First-principles data

When Al2Ru6Nb3Ti (P-3m1, #164) is calculated with r2SCAN, the unit-cell parameter a is 4.363 angstrom, the length of lattice vector c is 10.74 angstrom, the mass density is 9.257 g/cm3 and the avg. NN distance rNN is 2.662 angstrom.
When marcasite-type RuAs2 (Pnnm, #58) is calculated with PBE, the unit-cell parameter a is 5.483 angstrom, the b-axis lattice constant is 6.239 angstrom, the length of lattice vector c is 3.010 angstrom, the mass density is 8.093 g/cm3 and the avg. NN distance rNN is 2.465 angstrom. Measurements on RuAs2 (Pnnm) find a = 5.428, b = 6.183, c = 2.969 Å (diffraction, on the paper's own axes) and a density of 8.25 g/cm³ (marcasite, from X-ray cell).
We ran PBE+D3(BJ) on TaWSe3Te (P3m1, #156) (-0.8% uniaxial strain along [11-20]) and found that its unit-cell parameter a is 3.394 angstrom, its length of lattice vector c is 13.00 angstrom, its mass density is 9.391 g/cm3, its avg. NN distance rNN is 2.593 angstrom, its min. Se–1NN distance is 2.552 angstrom and its maximum first-shell Se–neighbour separation r_max is 2.573 angstrom.
We ran PBEsol on Te3SeO12 (P4/m, #83) (at 2.5 GPa) and found that its unit-cell parameter a is 5.119 angstrom, its length of lattice vector c is 7.462 angstrom, its mass density is 5.552 g/cm3, its avg. NN distance rNN is 1.852 angstrom, its min. Te–1NN distance is 1.865 angstrom and its maximum first-shell Te–neighbour separation r_max is 1.951 angstrom.
When Zn5MgO6 (P3m1, #156) (-1% uniaxial strain along [1-100]) is calculated with r2SCAN, the unit-cell parameter a is 3.226 angstrom, the length of lattice vector c is 15.64 angstrom, the mass density is 5.230 g/cm3, the avg. NN distance rNN is 1.971 angstrom, the min. O–1NN distance is 1.957 angstrom and the maximum first-shell O–neighbour separation r_max is 1.985 angstrom.
When BeGeAs2 (R3m, #160) is calculated with LDA, the unit-cell parameter a is 3.792 angstrom, the length of lattice vector c is 18.48 angstrom, the mass density is 5.012 g/cm3 and the avg. NN distance rNN is 2.276 angstrom.
We ran PBE on a 2D sheet of Zr2SSe2Te and found that its unit-cell parameter a is 3.796 angstrom, its b-axis lattice constant is 6.587 angstrom, its avg. NN distance rNN is 2.663 angstrom and its vertical distance between the top and bottom atoms is 3.492 angstrom.
When Ag2WZrS4 (P3m1, #156) is calculated with PBE+D3(BJ), the unit-cell parameter a is 3.294 angstrom, the length of lattice vector c is 15.46 angstrom, the mass density is 7.074 g/cm3, the avg. NN distance rNN is 2.465 angstrom, the min. W–1NN distance is 2.429 angstrom and the maximum first-shell W–neighbour separation r_max is 2.467 angstrom.
We ran r2SCAN on Pt2SrPbO6 (P-6m2, #187) and found that its unit-cell parameter a is 5.443 angstrom, its length of lattice vector c is 5.551 angstrom, its mass density is 9.107 g/cm3 and its avg. NN distance rNN is 2.172 angstrom.
When Ta2CoSr3O9 (C2, #5) is calculated with PBE+U, the unit-cell parameter a is 9.901 angstrom, the b-axis lattice constant is 5.704 angstrom, the length of lattice vector c is 7.037 angstrom and the lattice angle β of the conventional cell is 90.00 °.
We ran PBEsol on ordered Cd0.5Hg0.5S (P3m1, #156) and found that its unit-cell parameter a is 4.150 angstrom, its length of lattice vector c is 6.751 angstrom, its mass density is 6.220 g/cm3, its avg. NN distance rNN is 2.534 angstrom, its min. Hg–1NN distance is 2.544 angstrom and its maximum first-shell Hg–neighbour separation r_max is 2.552 angstrom.
When GaScO3 (C2/m, #12) (+2.4% biaxial strain in the (010) plane) is calculated with PBE, the unit-cell parameter a is 13.29 angstrom, the b-axis lattice constant is 3.157 angstrom, the length of lattice vector c is 6.157 angstrom, the mass density is 4.283 g/cm3, the avg. NN distance rNN is 1.928 angstrom and the min. Ga–1NN distance is 1.884 angstrom.
When Al3GaAsSb3 (Cm, #8) (-2% biaxial strain in the (100) plane) is calculated with PBEsol, the unit-cell parameter a is 14.29 angstrom, the b-axis lattice constant is 4.188 angstrom, the length of lattice vector c is 7.244 angstrom, the mass density is 4.594 g/cm3, the avg. NN distance rNN is 2.542 angstrom and the min. Al–1NN distance is 2.470 angstrom.
We ran PBE on Ga3PAs2 (P3m1, #156) and found that its unit-cell parameter a is 4.006 angstrom, its length of lattice vector c is 9.812 angstrom, its mass density is 4.748 g/cm3, its avg. NN distance rNN is 2.433 angstrom, its min. Ga–1NN distance is 2.387 angstrom and its maximum first-shell Ga–neighbour separation r_max is 2.487 angstrom.
We ran PBEsol on NbMnCoAl (F-43m) and found that its unit-cell parameter a is 5.880 angstrom, its mass density is 7.636 g/cm3 and its avg. NN distance rNN is 2.546 angstrom.
When ZrHf4CN4 (R3m, #160) is calculated with PBE, the unit-cell parameter a is 3.234 angstrom, the length of lattice vector c is 39.56 angstrom, the mass density is 12.14 g/cm3, the avg. NN distance rNN is 2.273 angstrom, the min. N–1NN distance is 2.251 angstrom and the maximum first-shell N–neighbour separation r_max is 2.319 angstrom.
We ran PBE+D3(BJ) on ordered W0.5Mo0.5S2 (R3m, #160) (+2% uniaxial strain along [11-20]) and found that its unit-cell parameter a is 3.159 angstrom, its length of lattice vector c is 35.93 angstrom, its mass density is 6.467 g/cm3, its avg. NN distance rNN is 2.397 angstrom, its min. S–1NN distance is 2.393 angstrom and its maximum first-shell S–neighbour separation r_max is 2.418 angstrom.
We ran PBE on Ta2O5 (Pmm2, #25) (+2% biaxial strain in the (001) plane) and found that its unit-cell parameter a is 3.943 angstrom, its b-axis lattice constant is 7.565 angstrom, its length of lattice vector c is 6.163 angstrom, its mass density is 7.982 g/cm3, its avg. NN distance rNN is 1.964 angstrom and its min. O–1NN distance is 1.929 angstrom. In the lab, unstrained Ta2O5 (phase not stated) shows a density of 7.8 g/cm³.
When Cd4SbB3O10 (Cm, #8) (-1% biaxial strain in the (010) plane) is calculated with PBE, the unit-cell parameter a is 7.953 angstrom, the b-axis lattice constant is 16.35 angstrom, the length of lattice vector c is 3.538 angstrom, the mass density is 5.606 g/cm3, the avg. NN distance rNN is 1.651 angstrom and the min. O–1NN distance is 1.380 angstrom.
When Zn2SiO4 (I-42d, #122) (+0.75% biaxial strain in the (001) plane) is calculated with r2SCAN, the unit-cell parameter a is 7.077 angstrom, the length of lattice vector c is 6.386 angstrom, the mass density is 4.628 g/cm3, the avg. NN distance rNN is 1.734 angstrom, the min. Si–1NN distance is 1.640 angstrom and the maximum first-shell Si–neighbour separation r_max is 1.640 angstrom. When unstrained Zn2SiO4 (I-42d) is measured, a = 7.007, c = 6.464 Å (diffraction structure refinement). When unstrained Zn2SiO4 (willemite, R-3) is measured, the density is 4 g/cm³.
When Li2F (P-3m1, #164) is calculated with PBEsol, the unit-cell parameter a is 2.853 angstrom, the length of lattice vector c is 5.020 angstrom, the mass density is 1.543 g/cm3, the avg. NN distance rNN is 2.017 angstrom, the min. Li–1NN distance is 2.017 angstrom and the maximum first-shell Li–neighbour separation r_max is 2.017 angstrom.
When Pb2AlNbO6 (P4/mmm) (+2% biaxial strain in the (001) plane) is calculated with PBE, the unit-cell parameter a is 4.064 angstrom, the length of lattice vector c is 7.766 angstrom, the mass density is 8.160 g/cm3, the avg. NN distance rNN is 2.112 angstrom, the min. Al–1NN distance is 1.911 angstrom and the maximum first-shell Al–neighbour separation r_max is 2.032 angstrom.
We ran PBE on SnSi2O6 (C222, #21) (at 2.5 GPa) and found that its unit-cell parameter a is 5.215 angstrom, its b-axis lattice constant is 9.435 angstrom, its length of lattice vector c is 5.875 angstrom, its mass density is 3.112 g/cm3, its avg. NN distance rNN is 1.654 angstrom and its min. Sn–1NN distance is 1.937 angstrom.
We ran PBEsol on HgZnSSe (P3m1) (+1.6% biaxial strain in the (0001) plane) and found that its unit-cell parameter a is 4.109 angstrom, its length of lattice vector c is 13.33 angstrom, its mass density is 6.423 g/cm3, its avg. NN distance rNN is 2.460 angstrom, its min. Hg–1NN distance is 2.524 angstrom and its maximum first-shell Hg–neighbour separation r_max is 2.636 angstrom.